{"formula": "2H delafossite CuAlO2", "xc": "PBEsol", "static dielectric constant κ": 9.6, "experiment": "CuAlO2 (R-3m): static permittivity = 9.3 (single crystal, in the basal plane, infrared reflectance and fringe fit)"}
{"formula": "Au7Ge", "sg": "Fm-3m", "xc": "MS-B86bl", "ΔE_f [eV/atom]": 0.03}
{"formula": "La2TeSeH2", "sg": "P-6m2", "case": "keeping the Lu2TeSeH2 lattice", "xc": "HISS", "calculated bandgap energy [eV]": 2.54}
{"formula": "ZnInGaS3Te", "sg": "P1", "xc": "r2SCAN", "static dielectric constant κ": 9.7}
{"formula": "Ti6Nb2VZn3", "sg": "Cmmm", "case": "(001) in-plane biaxial strain of +2.4%, no out-of-plane cell relaxation", "xc": "r2SCAN", "average nearest-neighbour interatomic distance [Å]": 2.760, "minimum first-shell coordination distance d_min of V [Å]": 2.731, "longest V–X distance (X = first-shell neighbor) [Å]": 3.277}
{"formula": "LaY4Ta2O12", "sg": "Cm", "xc": "PBEsol", "K_0 [GPa]": 159}
{"formula": "Cd3PBrI2", "sg": "Pm", "case": "-0.75% [010] uniaxial strain", "xc": "r2SCAN", "energy relative to the unstrained structure [meV/atom]": 0.216, "σ (uniaxial, tension positive) [GPa]": -0.266}
{"formula": "Pt3SiGe", "sg": "Cmcm", "xc": "HISS", "calculated bandgap energy [eV]": 0.00}
{"formula": "PtNiCuAl3", "sg": "P3m1", "case": "+2.4% [1-100] uniaxial strain", "xc": "SOGGA11", "volume per atom [Å³/atom]": 13.8}
{"formula": "In2SeI4", "sg": "I4/mmm", "xc": "optB88-vdW", "volume per atom [Å³/atom]": 41.6}
{"formula": "Ni3Rh", "sg": "Pm-3m", "xc": "MACE-MPA-0 (machine-learned potential)", "volume per atom [Å³/atom]": 11.9}
{"formula": "Ba4PbO5", "sg": "I4", "xc": "HSE06", "calculated min. direct gap [eV]": 3.745}